First-principles data

At the GFN1-xTB (tight binding) level, titanium dioxide in No. 194 shows a volume of 21.2 Å³ per atom. Measurements on TiO2 (P42/mnm) find a volume of 10.41 Å³/atom (diffraction).

According to DFT-PBEsol, IrCo7 in No. 225 has an energy of formation of 0.04 eV per atom.

At the DFT (LDA) level, L12 Fe3Ga in Pm-3m (spins 120° order) shows a density of states within about 0.2 eV of the Fermi level of 1.577 states/eV per atom, a mean Fermi velocity of 1.235 10⁵ m/s, a largest spin moment on one atom of 1.650 μB and an energy relative to the parallel start of 195.1 meV per Fe atom. Measurements on Fe3Ga (Fm-3m) find an ordered moment of 2.18 μB (for Fe, 298 K, site D).

According to DFT-r2SCAN, YScGa2O6 in P-3 has a hole mass (harmonic mean over directions) of 1.742 m_e.